{"compound": "Hg2 Mg3 Se1 Te4", "space_group": "R3m", "system": "(0001)-plane biaxial strain: +1%", "method": "PBEsol", "atomic volume [Å³ per atom]": 32.8}
{"compound": "C2 Ge2 Si3 Sn1", "space_group": "P4̄m2", "method": "r²SCAN", "atomic volume [Å³ per atom]": 16.4}
{"compound": "Hg1 Mg1 Te4 Zn2", "space_group": "I4̄", "method": "HSE06", "atomic volume [Å³ per atom]": 31.6}
{"compound": "Ge1 Hg1 Li2 S3 Se1", "space_group": "Cc", "method": "r²SCAN", "atomic volume [Å³ per atom]": 22.4}
{"compound": "Au1 P1 Te1", "space_group": "Cm", "method": "PBEsol", "atomic volume [Å³ per atom]": 21.8}
{"compound": "N5 Ti4", "space_group": "I4/m", "method": "GFN1-xTB (tight binding)", "atomic volume [Å³ per atom]": 9.4}
{"compound": "Ga1 Mn1 Pd1 Rh1", "space_group": "F4̄3m", "method": "r²SCAN", "atomic volume [Å³ per atom]": 14.1}
{"compound": "RhCu7", "space_group": "Fm-3m", "method": "PBEsol", "atomic volume [Å³ per atom]": 11.7}
{"compound": "GeI3", "space_group": "R-3", "system": "at 8 GPa", "method": "LDA", "atomic volume [Å³ per atom]": 28.8}
{"compound": "C1 Te14", "space_group": "R3̄m", "method": "SevenNet-l3i5+D3(BJ) (machine-learned potential)", "atomic volume [Å³ per atom]": 35.2}
{"compound": "Ga1 Ge2 Pt8", "space_group": "Immm", "method": "PET-OMat-S (machine-learned potential)", "atomic volume [Å³ per atom]": 15.9}
{"compound": "NbZn2Co", "space_group": "P4/mmm", "method": "PBEsol", "atomic volume [Å³ per atom]": 13.6}
{"compound": "alpha-silver gallate", "system": "(0001)-plane biaxial strain: +2.25%", "method": "TPSSh", "atomic volume [Å³ per atom]": 12.5, "experiment": "unstrained AgGaO2 (Pna21): volume 13.59 Å³/atom (293 K, diffraction)"}
{"compound": "BaPdSb", "space_group": "P63/mmc", "method": "PBEsol", "atomic volume [Å³ per atom]": 29.0}
{"compound": "Bi2 Ge2 Te5", "space_group": "Cm", "method": "MACE-MPA-0 (machine-learned potential)", "atomic volume [Å³ per atom]": 33.7}
{"compound": "Cu4 Pd8 Sc3 Y1", "space_group": "Immm", "system": "[001] axis strained uniaxially by -0.75%", "method": "r²SCAN", "atomic volume [Å³ per atom]": 15.6}
{"compound": "Ag2Se", "space_group": "Cmcm", "method": "OFR2", "atomic volume [Å³ per atom]": 22.0, "experiment": "Ag2Se (P212121): volume 19.86 Å³/atom (290 K, diffraction)"}
{"compound": "Ca2Ag7AuP4", "space_group": "Pm", "system": "+1.2% biaxial strain in the (001) plane", "method": "r²SCAN", "atomic volume [Å³ per atom]": 18.9}
{"compound": "Au4 Ba3 Sr1", "space_group": "P3m1", "method": "HISS", "atomic volume [Å³ per atom]": 40.9}
{"compound": "technetium(VI) fluoride", "space_group": "R3̄", "system": "at 1 GPa", "method": "LDA", "atomic volume [Å³ per atom]": 11.4}
{"compound": "BaYCu2Sn2", "space_group": "P-3m1", "method": "r²SCAN", "atomic volume [Å³ per atom]": 25.5}
{"compound": "Fe5CoNi", "space_group": "R3m", "method": "PBEsol", "remark": "doubtful: the cells may be in different spin or electronic states, so their differences needn't come from the stated change", "atomic volume [Å³ per atom]": 10.1}
{"compound": "germanium(IV) sulfide", "space_group": "I4̄2d", "system": "(100)-plane biaxial strain: +2%", "method": "MACE-MPA-0 (machine-learned potential)", "atomic volume [Å³ per atom]": 26.1, "experiment": "unstrained GeS2 (I-42d): volume 22.88 Å³/atom (diffraction)"}
{"compound": "Rb2PdPtO4", "space_group": "Amm2", "system": "+2.4% biaxial strain in the (100) plane", "method": "LDA", "atomic volume [Å³ per atom]": 20.4}
{"compound": "Co3 V1", "space_group": "Pm3̄m", "method": "PBEsol", "atomic volume [Å³ per atom]": 10.5, "experiment": "Co3 V1 (P6/mmm): volume 11.21 Å³/atom (diffraction)"}
{"compound": "Cu1 Ru5 W2", "space_group": "Amm2", "method": "HSEsol+SOC", "atomic volume [Å³ per atom]": 13.4}
{"compound": "Te4 Ti3", "space_group": "R3̄", "system": "(0001)-plane biaxial strain: -2%", "method": "HSE06", "atomic volume [Å³ per atom]": 27.6}
{"compound": "C₇H₄Cl₂O", "space_group": "P2₁", "method": "HSE06+D3", "atomic volume [Å³ per atom]": 12.8, "experiment": "volume 12.56 Å³/atom (120 K, diffraction)"}
{"compound": "Ir2 La1 Y1 Zn1", "space_group": "Pmmn", "method": "r²SCAN", "atomic volume [Å³ per atom]": 21.0}
{"compound": "Hf2CoPd9", "space_group": "P4/mmm", "method": "PET-OMat-S (machine-learned potential)", "atomic volume [Å³ per atom]": 15.6}
{"compound": "ScLu5N6", "space_group": "C2/m", "method": "r²SCAN", "atomic volume [Å³ per atom]": 13.0}
{"compound": "Ag12In3Au", "space_group": "Fmm2", "method": "PET-MAD-S 1.6 (machine-learned potential)", "atomic volume [Å³ per atom]": 18.1}